{"formula": "Ti4C2SSe", "sg": "P-6m2", "xc": "HSE03+SOC", "volume [Å³ per atom]": 12.7}
{"formula": "monoclinic Hf2ZrN", "sg": "#5", "xc": "DFT (r2SCAN)", "volume [Å³ per atom]": 17.7}
{"formula": "cubic PtCoSi", "sg": "#216", "xc": "hybrid DFT (HSE06)", "volume [Å³ per atom]": 13.4}
{"formula": "rhombohedral CaB2SnO6", "sg": "#167", "lab value": "CaB2SnO6 (R-3): volume = 10.96 Å³/atom (diffraction)", "xc": "r2SCAN+rVV10", "volume [Å³ per atom]": 11.0}
{"formula": "LuCo2", "sg": "I41/amd", "lab value": "LuCo2 (Fd-3m): volume = 15.06 Å³/atom (diffraction)", "xc": "DFT (r2SCAN)", "volume [Å³ per atom]": 14.6}
{"formula": "trigonal BaZrWO6", "sg": "#149", "xc": "LDA+U", "volume [Å³ per atom]": 15.2}
{"formula": "rhombohedral Zn5Se4Te", "sg": "#160", "xc": "Stillinger-Weber (force field)", "volume [Å³ per atom]": 24.0}
{"formula": "Ca4Mg2BiAsSb2", "sg": "Pm", "xc": "DFT (r2SCAN)", "volume [Å³ per atom]": 29.0}
{"formula": "tetragonal MgTl2SiTe4", "sg": "#121", "case": "+1.5% uniaxial strain along [100]", "xc": "DFT (PBEsol)", "volume [Å³ per atom]": 30.3}
{"formula": "monoclinic AgHg2AlSe3S", "sg": "#8", "xc": "DFT (PBEsol)", "volume [Å³ per atom]": 25.4}
{"formula": "monoclinic PdGeSe4", "sg": "#10", "xc": "rVV10", "volume [Å³ per atom]": 23.0}
{"formula": "tetragonal InAlP2", "sg": "#115", "case": "+1% biaxial strain in the (110) plane", "xc": "DFT (PBEsol)", "volume [Å³ per atom]": 23.0}
{"formula": "cubic Ba2ZnPb", "sg": "#225", "xc": "hybrid DFT (HSE06)", "volume [Å³ per atom]": 37.8}
{"formula": "monoclinic ZrFePt2", "sg": "#12", "xc": "DFT (PBEsol)", "volume [Å³ per atom]": 15.1}
{"formula": "MnAlGe", "sg": "Pnma", "lab value": "MnAlGe (P4/nmm): volume = 15.15 Å³/atom (diffraction)", "xc": "DFT (PBEsol)", "volume [Å³ per atom]": 12.8}
{"formula": "rhombohedral SrSnF6", "sg": "#166", "xc": "DFT (r2SCAN)", "volume [Å³ per atom]": 13.7}
{"formula": "rhombohedral CsLaIn2Br6", "sg": "#146", "xc": "PET-OMat-S (machine-learned potential)", "volume [Å³ per atom]": 44.7}
{"formula": "CoAg3Zn4", "sg": "P4/mmm", "xc": "SevenNet-l3i5 (machine-learned potential)", "volume [Å³ per atom]": 15.3}
{"formula": "Ag2Bi2O2SSe", "sg": "P4mm", "xc": "SevenNet-0+D3(BJ) (machine-learned potential)", "volume [Å³ per atom]": 18.1}
{"formula": "defect chalcopyrite ZnGa2Se4", "sg": "I-4", "xc": "r2SCAN+D3(BJ)", "volume [Å³ per atom]": 23.7}
{"formula": "tetragonal Mg2KGaS4", "sg": "#121", "xc": "DFT-LDA", "volume [Å³ per atom]": 21.9}
{"formula": "zinc-blende BeS", "sg": "F-43m", "case": "-2% uniaxial strain along [001]", "xc": "DFT (r2SCAN)", "volume [Å³ per atom]": 14.3}
{"formula": "trigonal TiVTaS6", "sg": "#156", "xc": "BEEF-vdW", "remark": "doubtful: it relaxed to a cell whose proportions differ from the given one's by over 8%", "volume [Å³ per atom]": 20.4}
{"formula": "ZnGa4P4S", "sg": "R3m", "xc": "PET-MAD-S 1.6 (machine-learned potential)", "volume [Å³ per atom]": 20.1}
{"formula": "ScTaO4", "sg": "C2/m", "xc": "DFT (PBEsol)", "volume [Å³ per atom]": 13.6}
{"formula": "orthorhombic SiGe", "sg": "#69", "case": "at 1 GPa", "xc": "PET-OMAD-S (machine-learned potential)", "volume [Å³ per atom]": 22.2}
{"formula": "tetragonal TaNb2Mo5", "sg": "#139", "xc": "DFT-LDA", "volume [Å³ per atom]": 15.7}
{"formula": "orthorhombic InTaO4", "sg": "#65", "lab value": "InTaO4 (P2/c): volume = 11.98 Å³/atom (diffraction)", "xc": "hybrid DFT (HSE06)", "volume [Å³ per atom]": 12.4}
{"formula": "monoclinic FePO", "sg": "#14", "xc": "DFT (PBEsol)", "volume [Å³ per atom]": 10.4}
{"formula": "Ti2ZnAl3", "sg": "R-3m", "xc": "DFT (PBEsol)", "volume [Å³ per atom]": 15.3}
{"formula": "SiO2", "sg": "Ibam", "case": "-2.4% uniaxial strain along [100]", "lab value": "unstrained SiO2 (P3221): volume = 12.54 Å³/atom (diffraction)", "xc": "DFT (r2SCAN)", "volume [Å³ per atom]": 12.6}
{"formula": "Pb2SnSSe2", "sg": "Imm2", "xc": "HISS", "volume [Å³ per atom]": 27.8}